DFT results

When monoclinic BaSrBi₂Sb₂ [Cm] is calculated with PET-OMAD-S (machine-learned potential), the V/N is 35.2 Å³/atom.

We ran PBE on monoclinic Mg₄SnSiO₈ [P2/m] and found that its V/N is 10.3 Å³/atom.

We ran PBEsol on trigonal SnSiGe₂ [P3m1] (P3m1 configuration, 33% heteroatomic pairs) and found that its a is 4.122 Å, its length of lattice vector c is 20.20 Å, its crystallographic density Dx is 4.895 g/cc and its ⟨dNN⟩ is 2.470 Å.

We ran PBEsol on hexagonal sodium bismuthide [P6₃/mmc] and found that its crystallographic density Dx is 3.789 g/cc, its ⟨dNN⟩ is 3.161 Å, its a is 5.407 Å, its length of lattice vector c is 9.623 Å and its ⟨dNN⟩ (Bi site, 11-fold coordination) is 3.349 Å. When Na3Bi (P63/mmc) is measured, the density is 3.7 g/cm³ and a = 5.459 Å (Na3As type).

When monoclinic Sc₂InGa₃N₆ [Pm] is calculated with PBEsol, the electron effective mass is 0.22 m_0.

When rhombohedral Al₇PAs₆ [R3m] (+1.2% [0001] uniaxial strain) is calculated with PET-OMat-S (machine-learned potential), the E_strained − E_unstrained is 1.307 meV atom⁻¹ and the uniaxial stress (tension positive) is 1.513 GPa.

We ran rev-vdW-DF2 on trigonal Te [P3221] (+1.6% biaxial strain in the (0001) plane) (remark: doubtful: the gap is so narrow that the bands may be crossed or inverted) and found that its theoretical minimum direct band gap is 0.154 eV. In the lab, unstrained Te (P3121) shows a band gap of 0.33 eV (0 K).

We ran PBE+U on tetragonal BaFe₂B₂O₆ [I4/mcm] and found that its a is 9.412 Å and its length of lattice vector c is 7.310 Å.

We ran SevenNet-l3i5 (machine-learned potential) on rhombohedral Sn₂Si₃Ge₅ [R3m] (strained +2.25% in shear between [010] and [001]) and found that its E_strained − E_unstrained is 1.019 meV atom⁻¹ and its tangential stress is 0.588 GPa.

We ran PBE on D023 MnPd3 [I4/mmm] (spins alternating (110) planes) and found that its magnetization M is 0.00 μ_B/atom.

We ran PBEsol on rhombohedral BiTaC₂ [R3m] and found that its harmonic average of the effective mass of holes over crystal directions is 0.663 m_0.

When tetragonal SnPb₂S₃ [I4/mmm] (-0.75% [001] uniaxial strain) is calculated with PBE, the average transverse strain is 0.083 %.

We ran PBE on WZ indium phosphide and found that its electron effective mass is 0.04 m_0. Experimentally, InP (P63mc) has an electron mass of 0.078 m_e (nanostructure, along c, magneto-photoluminescence up to 29 T).

We ran r2SCAN on rhombohedral Sc₄GaN₅ [R-3m] and found that its harmonic average of the effective mass of holes over crystal directions is 0.642 m_0.

We ran PBE on monoclinic Na₄B₂O₅ [C2/c] (+2% equibiaxial strain in (100), other strain components zero) and found that its static dielectric constant is 8.2.

We ran PBE+U on triclinic AgV₃Co₂O₈ [P-1] and found that its heat of formation is -1.84 eV/atom.

When monoclinic hafnium titanate (HfTiO₄) [C2/m] is calculated with LAK (remark: doubtful), the electron effective mass is 3.43 m_0.

When tetragonal Mn₂AuZn [P4/mmm] (+2.25% [110] uniaxial strain) is calculated with PBE (remark: not the ground state), the electronic DOS in a window of about ±0.2 eV centered on the Fermi energy is 0.650 states/eV per atom, the ⟨vF⟩ is 4.289 10⁵ m/s, the spin polarization around the Fermi energy is -46.33 %, the maximum local spin moment is 3.668 μ_B, the E_strained − E_unstrained is 2.277 meV atom⁻¹ and the uniaxial stress (tension positive) is 1.837 GPa.

When YTaO4 [P21] (+1.6% biaxial strain in the (001) plane) is calculated with PBEsol, the V/N is 11.9 Å³/atom. Measurements on unstrained YTaO4 (P2/c) find a volume of 12.25 Å³/atom (diffraction).

When NaCl-type gallium nitride is calculated with PBEsol+D3(BJ) (remark: doubtful: it includes the strain energy of another functional's geometry), the relative total energy (P63mc phase taken as zero) is 36.71 meV atom⁻¹.

We ran PBEsol on trigonal cadmium tin phosphide (CdSnP₂) [P3m1] and found that its a is 4.151 Å, its length of lattice vector c is 6.795 Å, its crystallographic density Dx is 4.800 g/cc, its ⟨dNN⟩ is 2.503 Å, its shortest Cd–X distance (X in the first shell) is 2.484 Å and its longest Cd bond length in the first coordination shell is 2.632 Å. In the lab, CdSnP2 (chalcopyrite, I-42d) shows a density of 4.85 g/cm³ (298 K, X-ray).

We ran PBE on Sr2ScNbO6 [P4/mmm] and found that its V/N is 13.6 Å³/atom.

We ran r2SCAN on Ta3NbC4 [Cmmm] and found that its a is 6.325 Å, its unit-cell parameter b is 8.931 Å, its length of lattice vector c is 3.165 Å, its crystallographic density Dx is 12.70 g/cc and its ⟨dNN⟩ is 2.228 Å.

We ran r2SCAN on a sheet of IrO2 (+2% biaxial strain in its plane) (remark: doubtful) and found that its E_strained − E_unstrained is 14.74 meV atom⁻¹.

We ran EAM (force field) on orthorhombic FeCoPtNi [Pmmm] (remark: without LO-TO splitting) and found that its ω_max(Γ) is 278 cm⁻¹.

We ran LDA on triclinic Li₂CuW₂O₈ [P-1] (+3% [100] uniaxial strain) and found that its maximum local spin moment is 0.575 μ_B. Experiment gives Li2CuW2O8 (P-1) an ordered moment of 0.65 μB (for Cu, at 1.5 K, by neutron diffraction, on a polycrystal).

We ran MACE-MPA-0 (machine-learned potential) on trigonal Ge₃Si [P3m1] (-1.2% (0001) biaxial strain) and found that its E_strained − E_unstrained is 3.729 meV atom⁻¹ and its average in-plane stress (tensile positive) is -2.233 GPa.

We ran PET-OMat-S (machine-learned potential) on rhombohedral PbSi₄ [R3m] and found that its min. optical phonon freq. at Γ (imag. as negative) is 30.76 cm⁻¹.

When cubic BaSrRu₂O₆ [Fm-3m] is calculated with MACE-MPA-0 (machine-learned potential), the V/N is 13.0 Å³/atom.

When trigonal Ti₄In₂CN [P-3m1] is calculated with PBEsol, the a is 3.094 Å, the length of lattice vector c is 13.88 Å, the crystallographic density Dx is 6.454 g/cc, the ⟨dNN⟩ is 2.311 Å, the shortest In–X distance (X in the first shell) is 2.972 Å and the longest In bond length in the first coordination shell is 3.094 Å.

We ran PBE+D3(BJ) on monoclinic AuGaCl₄ [C2/m] (remark: doubtful) and found that its β angle of the conventional unit cell is 102.8 degrees.

We ran PBE0 on monoclinic PbGeSe₃ [Cm] and found that its theoretical energy gap is 0.61 eV.